Formula & Symmetry & measured & Method & Remark & Energy of formation [eV/atom] \\
\hline
Al2PSb & Cm, monoclinic & - & revPBE+D3 & - & -0.37 \\
Mg3H2Cl4 & I4/mmm, tetragonal & - & PBEsol & - & -1.20 \\
Mg2Ni & I4/mcm & Mg2Ni (P6222): formation enthalpy -39.57 kJ/mol (calorimetry) & LDA & - & -0.17 \\
NbPO5 & P4/nmm, tetragonal & - & r2SCAN & - & -2.69 \\
Mg2Cu & Fddd, orthorhombic & formation enthalpy -29.41 kJ/mol, or -0.1016 eV/atom (calorimetry) & PBEsol & - & -0.10 \\
SnSi4Ge11 & Pm, monoclinic & - & LDA & - & 0.04 \\
antifluorite Mg2Sn & Fm-3m, cubic & formation enthalpy -76.57 kJ/mol & LDA & doubtful: it includes the strain energy of another functional's geometry & -0.24 \\
Hf2Ti2N4Br3Cl & Pm, monoclinic & - & optB88-vdW & - & -1.92 \\
HfWN2 & P-6, hexagonal & - & PBE & doubtful: it includes the strain energy of another functional's geometry & -1.08 \\
CoPtAuCu & Pmm2, orthorhombic & - & SevenNet-0 (machine-learned potential) & - & 0.03 \\
fluorite-type ScH2 & Fm-3m, cubic & formation enthalpy -0.691 eV/atom & r2SCAN & - & -0.75 \\
Pt2GeSi & Pmn2_1, orthorhombic & - & PBE & doubtful: it includes the strain energy of another functional's geometry & -0.53 \\